Simulation summary

delafossite CuInO2 (space group R-3m), -3% uniaxial strain along [0001] by r2SCAN (remark: without LO-TO splitting) => highest optical phonon frequency at Γ 705 1/cm [experimental value: unstrained CuInO2 (3-layer polytype, R-3m): highest zone-centre phonon 678 cm⁻¹ (powder, Raman)]